Within LDA+U, Fe2Se3O9 (space group P6_3/m, no. 176) (uniaxially strained by -1.5% along [0001]) (remark: not the ground state) is found to have a computed band gap of 1.6 eV.
Bi2Sr2MgCu2O8 (space group I4/mmm, no. 139) was studied in DFT (LDA), where its volume equals 13 Å³ per atom.
Within DFT (PBEsol), ordered Cd0.25Mg0.75Te (space group P-4m2, no. 115) is found to have a density of 4.298 g/cm³, a mean distance to the nearest neighbour of 2.790 Å, a lattice constant a of 4.571 Å, a lattice constant c of 12.87 Å and a mean distance from the Mg site to its 4 nearest neighbours of 2.789 Å.
Within DFT (PBE), Pb5Hg3S4Se4 (space group R3m, no. 160) is found to have a formation energy of -0.3 eV per atom.
Within MACE-MPA-0 (machine-learned potential), Hf2ZrVO8 (space group Cmmm, no. 65) (under biaxial strain of -1.2% in the (001) plane) is found to have a volume of 12 Å³ per atom.
TaVO5 (space group Pm) was studied in DFT (PBE), where its lattice constant a equals 3.840 Å, its lattice constant b equals 3.667 Å, its lattice constant c equals 6.527 Å, its density equals 5.734 g/cm³, its mean distance to the nearest neighbour equals 1.823 Å and its β of the conventional cell equals 100.7 °.
Within MACE-MPA-0+D3(BJ) (machine-learned potential), BiGa2N3 (space group P3m1, no. 156) is found to have a bulk modulus of 133 GPa.
Within revPBE, hexagonal CuSe (under biaxial strain of +1.6% in the (0001) plane) is found to have a density of states within about 0.4 eV of the Fermi level of 0.373 states/eV per atom.
Within DFT (PBEsol), MoAg (space group R-3m, no. 166) (lattice parameters set to MoCu values) is found to have a density of states within about 0.2 eV of the Fermi level of 0.650 states/eV per atom, a mean Fermi velocity of 6.686 10⁵ m/s, a shear modulus (Hill average) of 89.20 GPa, a Young's modulus (Hill average) of 248.3 GPa, an elastic constant C11 of 522.0 GPa and an elastic constant C12 of 397.4 GPa.
BaPbO3 (space group Imma, no. 74) (+1% strain along the [100] axis, no transverse cell relaxation) was studied in HSE06@PBE (remark: doubtful: the k-points may have missed a band edge, or a crossing of bands), where its computed band gap equals 0.5 eV.
CdCr2S4 thiospinel (ferromagnetic (001) planes stacked antiferromagnetically) was studied in DFT (PBEsol), where its largest spin moment on one atom equals 2.602 μB and its energy relative to the ferromagnetic start equals 44.33 meV per Cr atom. As measured, CdCr2S4 (normal cubic spinel, Fd-3m) has an ordered moment of 3 μB (single crystal, for Cr, 2 K, SQUID magnetometry).
BiAlO3 (space group R3m) (on the lattice of BiScO3) was studied in DFT (PBEsol), where its mean distance to the nearest neighbour equals 1.922 Å and its mean distance from the Al site to its 6 nearest neighbours equals 2.128 Å.
Ti2TaVSi4 (space group Pmmm, no. 47) was studied in revTPSS, where its formation energy equals -0.5 eV per atom.
Fe3Co2Pt (space group Cmmm) was studied in DFT (PBE), where its density equals 10.69 g/cm³, its mean distance to the nearest neighbour equals 2.493 Å, its lattice constant a equals 3.939 Å, its lattice constant b equals 11.66 Å, its lattice constant c equals 3.253 Å and its mean distance from the Pt site to its 14 nearest neighbours equals 2.727 Å.
Within revPBE, ψ-Au3In2 (remark: doubtful: it includes the strain energy of another functional's geometry) is found to have a formation energy of -0.2 eV per atom.
Within GFN1-xTB (tight binding), TiSi5N8 (space group I-4, no. 82) (remark: without LO-TO splitting) is found to have a highest zone-center phonon of 796 cm⁻¹.
Within DFT (LDA), WTi3O8 (space group C2/m) (+1% biaxial strain in the (001) plane) is found to have a magnetic moment of 0.0 μB per atom.
Within DFT (PBE), rock-salt LiCl (space group Fm-3m) is found to have a shear modulus (Hill average) of 23.29 GPa, a Young's modulus (Hill average) of 56.42 GPa, a Poisson's ratio (Hill average) of 0.211, a longitudinal speed of sound in a polycrystal of 5.588 km/s and a transverse speed of sound in a polycrystal of 3.383 km/s. Experimentally, LiCl (Fm-3m) has a shear modulus of 19.3 GPa, a Young's modulus of 47.97 GPa (NaCl structure, polycrystal, 298 K, Voigt-Reuss-Hill average of single-crystal constants, from single-crystal elastic constants), a Poisson's ratio of 0.245 (298 K), a longitudinal speed of sound of 5.26 km/s (NaCl structure, polycrystal, derived from elastic constants and density, VRH average) and a transverse speed of sound of 3.052 km/s (rock salt, 295 K, Hill average of single-crystal constants, ultrasonic pulse).
Within DFT (PBEsol), Ti5Mo2C3N4 (space group Imm2, no. 44) (under biaxial strain of -1.5% in the (100) plane) (remark: doubtful: the average over energy may be far from the value at the Fermi level itself, and can even change the other way) is found to have a density of states within about 0.4 eV of the Fermi level of 0.391 states/eV per atom.
Na5CoSO2 (space group P4/mmm) (-1% biaxial strain in the (001) plane) was studied in revTPSS, where its largest spin moment on one atom equals 1.766 μB.
Within PBE+D3(BJ), Mg3As2O8 (space group P2_1/c, no. 14) is found to have a computed smallest direct gap of 3.493 eV.
CuZnCrF6 (space group P-31c, no. 163) was studied in PBE+U, where its volume equals 12 Å³ per atom.
Within PET-OMat-S (machine-learned potential), SbAlNP (space group P3m1, no. 156) (lattice parameters set to GaAlNP values) (remark: without LO-TO splitting) is found to have a highest zone-center phonon of 658 cm⁻¹.
Within DFT (r2SCAN), BaSi2 (space group R-3m, no. 166) (lattice parameters set to CaSi2 values) is found to have a computed band gap of 0.0 eV. Experimentally, unstrained BaSi2 (phase not stated) has a band gap of 1.3 eV (indirect, approximate).
SnGe3Te4 (space group Pm) was studied in rev-vdW-DF2, where its volume equals 29 Å³ per atom.
beta-Fe2PO5 (under biaxial strain of +1% in the (001) plane) was studied in DFT (PBEsol), where its magnetic moment equals 0.0 μB per atom.
Within WC, TiGeSi (space group Fdd2, no. 43) is found to have a density of states within about 0.2 eV of the Fermi level of 0.373 states/eV per atom.
Within rev-vdW-DF2, WMoSe2Te2 (space group P-6m2) (-0.5% biaxial strain in the (0001) plane) is found to have a computed band gap of 0.7 eV.
Within PBE+D3(BJ), As4O4SeTe (space group C2/m, no. 12) is found to have a formation energy of -0.5 eV per atom.
Within DFT (LDA), Ge2N2O (space group Cmc2_1, no. 36) is found to have a formation energy of -0.8 eV per atom.
ordered PbSe0.5Te0.5 (space group Cm, no. 8) was studied in GFN1-xTB (tight binding), where its energy relative to the C2/m order equals -1.263 meV/atom.
Pb2BiNbO6 (space group Pmm2, no. 25) was studied in DFT (LDA) (remark: doubtful), where its hole mass (harmonic mean over directions) equals 1.348 m_e.